Calculated properties

* ordered Ge0.5Si0.5O2 [P-6m2]: DFT (PBE) cell parameter a 5.463 Å, unit-cell edge length c 8.919 Å, volumetric mass density 2.373 g/cm3, ⟨dNN⟩ 1.644 Å
* NaSb2NbO6 [P4mm]: PBE+D3(BJ) cell parameter a 3.850 Å, unit-cell edge length c 9.726 Å, volumetric mass density 5.246 g/cm3, ⟨dNN⟩ 2.070 Å, maximum distance from Sb to its first-shell neighbors 2.244 Å
* chalcopyrite BeGeP2, -3% uniaxial strain along [001]: DFT (PBEsol) cell parameter a 5.219 Å, unit-cell edge length c 10.08 Å, volumetric mass density 3.473 g/cm3, ⟨dNN⟩ 2.194 Å, min. Ge–1NN distance 2.324 Å, maximum distance from Ge to its first-shell neighbors 2.324 Å
* InSbNi2O6 [R3]: DFT (PBEsol) cell parameter a 5.204 Å, unit-cell edge length c 13.98 Å, volumetric mass density 6.837 g/cm3, ⟨dNN⟩ 2.019 Å, min. In–1NN distance 2.114 Å, maximum distance from In to its first-shell neighbors 2.268 Å [lab value: a = 5.217, c = 14.017 Å (trigonal corundum-related Ni3TeO6 type, 295 K, hexagonal setting, X-ray powder diffraction)]
* Zn3S2Te [P3m1], -1% biaxial strain in the (0001) plane: DFT-LDA cell parameter a 3.879 Å, unit-cell edge length c 9.682 Å, volumetric mass density 5.104 g/cm3, ⟨dNN⟩ 2.335 Å, min. Te–1NN distance 2.506 Å, maximum distance from Te to its first-shell neighbors 2.590 Å
* CsRbSc2Se4 [C2/m], -1% uniaxial strain along [001]: DFT (PBE) cell parameter a 16.41 Å, b-axis lattice constant 4.076 Å, unit-cell edge length c 6.963 Å, volumetric mass density 4.491 g/cm3, ⟨dNN⟩ 2.933 Å, min. Se–1NN distance 2.748 Å
* ordered MoS1.5Se0.5, atomically thin sheet: DFT (PBE) cell parameter a 3.217 Å, b-axis lattice constant 5.566 Å, ⟨dNN⟩ 2.431 Å, geometric thickness (center to center of the outermost atoms) 3.285 Å
* Rb2NaFeF5 [P4/mbm]: PBE+U cell parameter a 7.288 Å, unit-cell edge length c 6.706 Å
* MgS [F-43m], +0.75% uniaxial strain along [111]: r2SCAN meta-GGA cell parameter a 5.669 Å, volumetric mass density 2.055 g/cm3, ⟨dNN⟩ 2.454 Å, min. Mg–1NN distance 2.454 Å, maximum distance from Mg to its first-shell neighbors 2.459 Å, mean strain normal to the load axis -0.203 % [lab value: unstrained MgS (Fm-3m): density = 2.68 g/cm³ (pycnometry); unstrained MgS (zincblende, F-43m): a = 5.62 Å]
* Y3Sc2InN6 [P2/m]: DFT (PBEsol) cell parameter a 5.745 Å, b-axis lattice constant 3.333 Å, unit-cell edge length c 8.151 Å, volumetric mass density 5.909 g/cm3, ⟨dNN⟩ 2.320 Å, angle between the a and c axes of the conventional cell 90.82 °
* AgCu2Al [R-3m]: DFT (PBE) cell parameter a 4.295 Å, unit-cell edge length c 21.13 Å, volumetric mass density 7.732 g/cm3, ⟨dNN⟩ 2.553 Å, min. Al–1NN distance 2.598 Å, maximum distance from Al to its first-shell neighbors 2.928 Å
* CuCoNi2Al4 [Pmmm], -2% uniaxial strain along [010]: DFT (PBEsol) cell parameter a 2.882 Å, b-axis lattice constant 5.629 Å, unit-cell edge length c 5.836 Å, volumetric mass density 6.100 g/cm3, ⟨dNN⟩ 2.471 Å, min. Cu–1NN distance 2.520 Å